Simulation summary

Q: What does vdW-DF2 give for Nb2IrGe2 in P4/mbm, #127 (remark: doubtful: it includes the strain energy of another functional's geometry)?
A: The formation energy is 0.03 eV per atom.

Task: estimate the DSH result for GeClBr in C2/m, #12 (at 2 GPa).
Answer: calculated smallest direct gap 3.600 eV

Task: estimate the vdW-DF-C09 result for Ca4RhAg3 in R-3m.
Answer: calculated band gap 0.00 eV

Task: estimate the HSE03 result for RuCo2NiAl4 in P4/mmm, #123 (-2.4% biaxial strain in the (100) plane).
Answer: calculated band gap 0.00 eV

Task: estimate the PBEsol result for Mg3SSeTe in Imm2, #44.
Answer: mean electron effective mass 0.21 electron masses

Task: estimate the SG4 result for Rb2N2F in C2/m (+1.2% shear strain between [001] and [010]).
Answer: calculated band gap 0.00 eV

Q: What does SevenNet-0 (machine-learned potential) give for Mn3Fe3PdNi in Cmcm, #63 (at 3 GPa)?
A: The volume is 12.3 Å³ per atom.

Experiment gives unstrained NbIr (P4/mmm) a volume of 15.67 Å³/atom (diffraction).
Task: estimate the r²SCAN result for NbIr in P4/mmm (-1.6% biaxial strain in the (100) plane).
Answer: volume 15.6 Å³ per atom